Simulation summary

| Crystal | Symmetry | Method | Result | experiment |
|---|---|---|---|---|
| As3 Li1 O8 | #14 | r2SCAN+rVV10 | theoretical density 5.49 g/cm3; energy relative to the most stable decomposition products 22 meV/atom; cohesive energy 4.25 eV atom⁻¹ | - |
| (11-1) Ca1 Si2 Th1 surface | #15 | r2SCAN | E_vac − E_F 3.10 eV | - |
| Hf4 Sc18 Zn41 | #143 | r2SCAN | modulus of rigidity 60 GPa; Young's modulus (Y) 147 GPa | - |
| Cs1 N9 Y3 Zr5 | #156 | r2SCAN+rVV10 | modulus of rigidity 106 GPa; Young's modulus (Y) 265 GPa | - |
| MgSc2Ga2O7 | Pm | r2SCAN | ΔE_f -2.96 eV atom⁻¹ | - |
| Al2 As4 Ge1 Mg1 | #121 | r2SCAN | theoretical density 3.95 g/cm3; energy relative to the most stable decomposition products 11 meV/atom; cohesive energy 3.52 eV atom⁻¹ | - |
| Be1 Cu1 Te2 | #115 | optB86b-vdW | ΔE_f -0.16 eV atom⁻¹ | - |
| Ca1 Mg1 N4 Sn2 | #166 | r2SCAN+rVV10 | bulk modulus B_0 171 GPa | - |
| Rh7Au5Be10 | R-3m | r2SCAN | cell volume per atom 11.9 Å3/atom | - |
| rutile SnO2 | P42/mnm | r2SCAN+rVV10 | cell volume per atom 12.0 Å3/atom | volume 11.91 Å³/atom (diffraction) |
| As3 Co2 Fe1 | #62 | r2SCAN | ΔE_f -0.15 eV atom⁻¹ | - |
| (010) Hg6 La1 Pt1 surface | #65 | r2SCAN | γ_surf 0.32 J m⁻² | - |